Simulation summary

According to DFT (PBE), KBiP2S6 [P2_1] has a cell volume per atom of 26.2 A^3/atom. When KBiP2S6 (P21) is measured, the volume is 24.25 Å³/atom (293 K, diffraction). According to hybrid DFT (HSE06), Ca2CuZn2P3 [P3m1] has a theoretical energy gap of 0.59 eV.